DFT results

Q: What does PET-OMat-S (machine-learned potential) give for tetragonal Ga$_4$As$_2$PSb (space group I-4)?
A: The volume is 24.5 Å³/atom.

Task: estimate the DFT (LDA) result for orthorhombic Al$_2$BAs$_2$Sb (space group Imm2).
Answer: volume 21.0 Å³/atom

Q: What does DFT (r2SCAN) give for ScNbV4 (space group F-43m)?
A: The volume is 15.7 Å³/atom.

Q: What does PET-MAD-S 1.6 (machine-learned potential) give for monoclinic PtAl$_3$ (space group P2$_1$/m)?
A: The volume is 15.6 Å³/atom.

Task: estimate the PET-OMat-S (machine-learned potential) result for tetragonal BaCaSb (space group P4/nmm).
Answer: volume 38.0 Å³/atom

Experiment gives unstrained PtGe2 (Pnnm) a volume of 17.39 Å³/atom (diffraction).
Task: estimate the hybrid DFT (HSE06) result for PtGe2 (space group Pnnm) (+1% biaxial strain in the (001) plane).
Answer: volume 17.7 Å³/atom

Task: estimate the PET-OMAD-S+D3(BJ) (machine-learned potential) result for trigonal SrBaPCl (space group P3m1).
Answer: volume 33.6 Å³/atom

Q: What does hybrid DFT (HSE06) give for monoclinic AlBiSe$_2$ (space group C2/c)?
A: The volume is 25.0 Å³/atom.